- rock-salt yttrium monoantimonide: PBE polycrystalline Poisson's ratio ν (Hill average) 0.252, vL (polycrystal) 4.324 km s⁻¹, transverse wave speed cT in a polycrystalline solid 2.491 km s⁻¹, Debye characteristic temperature from elastic data 264.9 K
- RuRh in P3m1, on the lattice of RuCo: PBE electronic DOS in a window of about ±0.2 eV centered on the Fermi energy 0.870 states/eV per atom
- CuFeC2O6 in R-3, #148, -0.75% isotropic strain within the (0001) plane: r²SCAN (remark: doubtful: the gap is so narrow that the bands may be crossed or inverted) computed band gap Eg 0.1 eV
- ordered Sn1.5Ge0.5SiN4 in Pm, #6, +1.5% isotropic strain within the (100) plane: r²SCAN strain energy Es 5.261 meV atom⁻¹, average in-plane stress (tensile positive) 4.233 GPa
- ordered Co2Ge0.5Si0.5 in P-6m2, #187: PBE heat of formation -0.2 eV per atom
- ordered Ga0.5Al1.5O3 in Cm, #8: PBEsol harmonic average of the effective mass of holes over crystal directions 4.000 m₀
- zinc-blende Si0.5Ge0.5, -0.8% isotropic strain within the (001) plane: HSE06@PBE computed band gap Eg 1.0 eV [expt.: Si0.5Ge0.5 (alloy, amorphous): optical gap = 1.43 eV (film, hydrogenated a-Si,Ge:H, about 50 at.% Ge, magnetron sputtered, Tauc plot)]
- 2H-AlCuO2, external pressure of 3 GPa: PBE mean atomic volume 10 Å^3/atom [expt.: AlCuO2 (P63/mmc) at ambient pressure: volume = 9.99 Å³/atom (diffraction)]
- L12 ZrIr3, (001)-plane biaxial strain: +1%, cell clamped out of plane: LDA electronic DOS in a window of about ±0.2 eV centered on the Fermi energy 0.744 states/eV per atom, avg. Fermi velocity vF 4.865 10⁵ m/s
- Mn-Fe-Ni compound MnFeNi6 in P4/mmm, #123, -2.4% isotropic strain within the (110) plane: PBEsol computed band gap Eg 0.0 eV
- Ba4PdO6 in R-3c, +2.4% biaxial strain in the (10-10) plane: PBE harmonic average of the effective mass of holes over crystal directions 1.451 m₀, strain energy Es 7.757 meV atom⁻¹, average in-plane stress (tensile positive) 2.963 GPa
- ordered LiGa0.5Al0.5O2 in C2/m, #12: SevenNet-l3i5 (machine-learned potential) (remark: without LO-TO splitting) highest phonon wavenumber at q = 0 (without LO–TO splitting) 602 cm-1
- Cu2ScAlO4 (copper scandium aluminum oxide) in P-3m1, #164: MACE-MPA-0 (machine-learned potential) elastic constant C44 25.58 GPa, polycrystalline Poisson's ratio ν (Hill average) 0.337, vL (polycrystal) 6.587 km s⁻¹, transverse wave speed cT in a polycrystalline solid 3.263 km s⁻¹, Debye characteristic temperature from elastic data 479.6 K
- 4Hb-tantalum(IV) sulfide in P63/mmc, #194: PBE+D3(BJ) heat of formation -1.2 eV per atom [expt.: TaS2 (phase not stated): formation enthalpy = -84.6 kcal/mol (298 K)]
- Sr2ZrSnO6 (strontium zirconium tin oxide) in I4/m, #87, +1.5% isotropic strain within the (001) plane: r²SCAN strain energy Es 5.161 meV atom⁻¹, average in-plane stress (tensile positive) 4.229 GPa
- ordered Mg0.25Cd0.25Zn0.5O in P3m1, #156: PBEsol computed band gap Eg 0.4 eV
- PTaO4 in Cmcm: PBE mean atomic volume 11 Å^3/atom
- cubic Pt3Al: PBEsol electronic DOS in a window of about ±0.2 eV centered on the Fermi energy 0.656 states/eV per atom, avg. Fermi velocity vF 3.851 10⁵ m/s, Voigt–Reuss–Hill shear modulus 107.9 GPa, Young's modulus (Voigt–Reuss–Hill average) 283.6 GPa, elastic constant C11 362.8 GPa, elastic constant C12 200.8 GPa
- Hf5TiN6 in P-3m1: PBE unit-cell parameter a 3.187 Å, lattice parameter c 15.54 Å, density ρ 12.44 g/cm³, ⟨dNN⟩ 2.243 Å
- SrHfP2 (strontium hafnium phosphide) in R-3m, #166: SevenNet-l3i5 (machine-learned potential) bulk modulus B 82 GPa
- NaAgBr2 (sodium silver bromide) in P3m1, #156, constrained to the NaAgCl2 lattice: TPSS average electron effective mass 0.27 m₀
- In3AlP3As in Aem2: PBEsol harmonic average of the effective mass of holes over crystal directions 0.162 m₀
- barium titanium oxide in Pm, #6, +1% isotropic strain within the (001) plane: PBEsol lattice constant b 4.008 Å, density ρ 5.998 g/cm³ [expt.: unstrained BaTiO3 (phase II): density = 6.02 g/cm³ (calculated density, as from X-ray cell)]
- MgZn2O3 (magnesium zinc oxide) in C2/m, #12, +0.75% isotropic strain within the (001) plane: PBEsol maximum first-shell bond length around oxygen 2.154 Å, relative change in the (001) interplanar spacing -0.529 %